DFT results

| crystal | symmetry | case | experiment | method | remark | result |
|---|---|---|---|---|---|---|
| (001)-oriented EuIrSn2 surface | Cmcm | thickness t = 11.2 Å | - | DFT-PBEsol | - | magnetic moment 1.72 μB/atom |
| Mn3Co5 | Pmm2 | - | - | MACE-MPA-0 (machine-learned potential) | - | volume 10.6 Å³/atom |
| AgC2N2H4S | P-1 | P-for-N substitution (PN) (2-fold site), sublattice concentration 1/12 | - | DFT-PBEsol | doubtful: the cell isn't fully relaxed | substitution energy 1.45 eV |
| CrTa2NbC4 | R3m | - | - | DFT-r2SCAN | - | lattice constant a 3.142 Å; lattice constant c 29.96 Å |
| Au5Sn | R32 | Hf-for-Au substitution (HfAu) (next to 10 Au and 2 Sn), sublattice concentration 1/20 | - | DFT-PBEsol | - | density of states within about 0.4 eV of the Fermi level 0.339 states/eV per atom |
| (11-20)-oriented In2Al2NP3 surface | P3m1 | thickness t = 7.7 Å | - | CHGNet 0.3.0 (machine-learned potential) | - | surface energy 0.37 J/m2 |
| Gd2Te3 | Pnma | (100) surface, 11.9 Å film | - | LDA+U | - | magnetic moment 2.80 μB/atom |
| Ta5WAl2C4 | P-3m1 | neutral B interstitial defect (B(i)), calculated in a cell of 48 atoms | - | DFT-PBEsol | - | density of states within about 0.4 eV of the Fermi level 0.336 states/eV per atom |
| Ta8HfVB12 | C2/m | - | - | SevenNet-0 (machine-learned potential) | - | bulk modulus 273 GPa |
| CsPbI3 | Cmcm | - | CsPbI3 (Pnma): formation enthalpy = -538.9 kJ/mol, or -1.117 eV/atom (solution calorimetry in DMSO) | DFT-r2SCAN | - | formation energy -1.34 eV/atom |
| (11-20)-oriented KCuSe surface | P6_3/mmc | thickness t = 6.2 Å | - | DFT-HSE06 | - | calculated smallest direct gap 2.623 eV |
| CdTa2O6 | C2/m | - | - | DFT-PBEsol | - | formation energy -2.53 eV/atom |
| BaSrYTaO6 | I-4 | - | - | DFT-r2SCAN | doubtful | electron effective mass 0.86 m_e |
| Rb2CoI4 | P2_1/m | - | - | EV93 | - | largest spin moment on one atom 2.370 μB |
| (010)-oriented Mg2Ir2Al surface | Immm | thickness t = 8.3 Å | - | DFT-PBEsol | - | surface energy 2.37 J/m2 |
| spinel cadmium thiochromite | Fd-3m | - | a = 10.21 Å (spinel) | DFT-r2SCAN | - | lattice constant a 10.28 Å |
| HfS2Br2 | - | sheet | - | LAK | - | ionization potential 6.43 eV |
| Bi2In2Sb2Te9 | - | Sn-for-Bi substitution (SnBi) in a sheet, sublattice concentration 1/4 | - | vdW-DF-cx | - | calculated widest gap near the Fermi level 0.250 eV; calculated gap between filled and empty levels 0.000 eV |
| (110)-oriented Sc2NiGa surface | P4/mmm | thickness t = 9.1 Å | - | DFT (LDA) | - | density of states within about 0.2 eV of the Fermi level 0.829 states/eV per atom |
| (100)-oriented WSi2C3 surface | Imm2 | thickness t = 9.1 Å | - | EV93 | - | density of states within about 0.2 eV of the Fermi level 0.277 states/eV per atom |
| (10-10)-oriented TiCu3Al2 surface | P6_3/mmc | thickness t = 10.6 Å | - | PET-OMAD-S (machine-learned potential) | - | surface energy 1.91 J/m2 |
| Ti5Se4 | I4/m | (001) surface, 3.4 Å film | - | DFT-r2SCAN | - | electron affinity 3.68 eV |
| MgHgTe2 | P3m1 | Ag-for-Mg substitution (AgMg), sublattice concentration 1/9 | - | DFT-PBEsol | - | calculated widest gap near the Fermi level 0.234 eV; calculated gap between filled and empty levels 0.000 eV |
| Li5CuSb2S8 | P1 | - | - | DFT-r2SCAN | doubtful: it includes the strain energy of another functional's geometry | formation energy -0.90 eV/atom |
| Bi2Sb2Se3Te3 | - | S-for-Se substitution (SSe) (3-fold site) in a sheet, sublattice concentration 1/6 | - | PBEsol+D3 | doubtful: it includes the strain energy of another functional's geometry | substitution energy 0.01 eV |
| (100)-oriented UAsS surface | P4/nmm | thickness t = 9.5 Å | - | rVV10 | doubtful: the cell isn't fully relaxed | surface energy 1.25 J/m2 |
| (010)-oriented Cd3Hg2Se2Te3 surface | Cm | thickness t = 4.5 Å | - | DFT-HSE06 | - | mean distance to the nearest neighbour 2.663 Å; distance between the film's outermost nuclei 3.096 Å; shortest distance between two atoms 2.590 Å |
| Sr2PdNi3Sn4 | P-4m2 | - | - | optB88-vdW | - | density of states within about 0.4 eV of the Fermi level 0.623 states/eV per atom |
| Mg3ZnCd6S2Te8 | P1 | - | - | DFT-HSE06 | - | calculated band gap 1.71 eV |
| AgGa2AsS2 | F222 | - | - | PET-OMat-S (machine-learned potential) | - | volume 22.8 Å³/atom |
| MgCuP | P63mc | (10-10) surface, 13.7 Å film | - | DFT (LDA) | - | work function 4.78 eV |
| InGa3N3As | Cm | - | - | DFT-HSE06 | doubtful: it includes the strain energy of another functional's geometry | formation energy -0.05 eV/atom |